First-principles data

| Compound | Symmetry | System | Theory | Remark | Theoretical band gap [eV] | lab value |
|---|---|---|---|---|---|---|
| HfPd$_2$ | P6/mmm | - | hybrid DFT (HSE06) | - | 0.00 | - |
| InGa3N4 | Pmm2 | - | hybrid DFT (HSE06) | - | 2.05 | In0.25Ga0.75N (alloy, wurtzite, P63mc): band gap 2.71 eV (film, spectroscopic ellipsometry) |
| Ti$_2$Ge$_5$C$_7$ | R3m | +1.2% isotropic strain within the (0001) plane | WC | - | 0.93 | - |
| BaCuZn$_2$ | R3m | - | hybrid DFT (HSE06) | - | 0.00 | - |
| TaPt$_2$SSe$_5$ | P3m1 | +1.6% (0001) biaxial strain, out-of-plane dimension fixed | DFT-LDA | - | 0.00 | - |
| ordered Mg$_{0.75}$Hg$_{0.25}$Te | P$\bar{4}$3m | +1.5% uniaxial strain parallel to [001] | DD-RSH-CAM | - | 2.29 | - |
| CsK$_2$At$_3$ | P$\bar{3}$m1 | - | PBE0 | - | 4.53 | - |
| magnesium silicide | Fm$\bar{3}$m | +2.4% [001] uniaxial strain, lateral dimensions fixed | WC | doubtful: the gap is so narrow that the bands may be crossed or inverted | 0.08 | unstrained Mg2Si (antifluorite, Fm-3m): band gap 0.77 eV (0 K) |
| AuNO2F6 | P2/m | at 0.5 GPa | B3LYP | - | 4.30 | - |
| barium zincate | P3$_1$21 | - | SCAN+rVV10 | - | 2.77 | - |
| TiTa$_2$Ru | Immm | - | optB88-vdW | - | 0.00 | - |
| SnBi4S7 | P-3m1 | - | HISS+SOC | - | 0.59 | - |
| KRhS$_2$ | P$\bar{3}$m1 | - | r²SCANh | - | 2.08 | - |
| ordered Ga$_{0.2}$In$_{0.8}$As$_{0.6}$P$_{0.4}$ | R3m | P = 3 GPa | PBE0 | - | 1.33 | - |
| ordered K$_{0.5}$Na$_{0.5}$TaO$_3$ | Fm$\bar{3}$m | -4.5% (001) biaxial strain, out-of-plane dimension fixed | B1WC | - | 3.67 | - |
| Y$_2$S$_2$Se | Immm | applied [010]–[100] shear of +6.75% | evGW0@r²SCAN | - | 3.09 | - |
| Sb2S2Se | R-3m | - | vdW-DF-cx | doubtful: the gap is so narrow that the bands may be crossed or inverted | 0.14 | Sb2S2Se (alloy, Pnma): band gap 1.42 eV (film, optical transmission) |
| VFeF$_6$ | R$\bar{3}$ | - | hybrid DFT (HSE06) | doubtful | 2.48 | - |
| two-layer pseudowollastonite (calcium metasilicate) | - | +2% (001) biaxial strain, out-of-plane dimension fixed | revPBE0 | - | 7.32 | - |
| Pb4O2SBr2 | C2/m | - | DFT (r2SCAN) | - | 2.10 | - |
| Rb$_2$InBi | Cmcm | - | hybrid DFT (HSE06) | - | 0.00 | - |
| Rb2GeF4Br2 | I4/mmm | +2.25% biaxial strain in the (100) plane | hybrid DFT (HSE06) | - | 5.31 | - |
| AgGeP | R3m | at the lattice parameters of AuGeP | hybrid DFT (HSE06) | - | 1.24 | - |
| ordered ZnSe$_{0.125}$Te$_{0.875}$ | P3m1 | -3% (10$\bar{1}$0) biaxial strain, out-of-plane dimension fixed | hybrid DFT (HSE06) | - | 1.65 | - |
| Si$_3$C | P$\bar{3}$m1 | - | vdW-DF2 | - | 0.00 | - |
| As$_2$SSe$_2$ | R$\bar{3}$m | -3% isotropic strain within the (0001) plane | HSE06+D3(BJ) | - | 0.68 | unstrained As2SSe2 (amorphous): optical gap 1.62 eV (298 K, photon energy where absorption coefficient is about 8 cm-1, optical transmission) |
| Ta2CuAs4 | P-4m2 | on the lattice of Zr2CuAs4 | hybrid DFT (HSE06) | - | 0.00 | - |
| RbLi2Bi | Pmmn | - | PBEsol+SOC | - | 0.00 | - |
| Li$_2$TiN$_2$ | P$\bar{3}$m1 | - | DFT-LDA | - | 0.86 | - |
| ordered In$_{0.75}$Ga$_{0.25}$Bi | I$\bar{4}$2m | - | r²SCAN+D3(BJ)-ATM | - | 0.00 | - |
| BaLaMg$_2$ | P4/mmm | - | DFT (PBEsol) | - | 0.00 | - |
| MnCuZn$_6$ | P4/mmm | +1% isotropic strain within the (001) plane | hybrid DFT (HSE06) | - | 0.00 | - |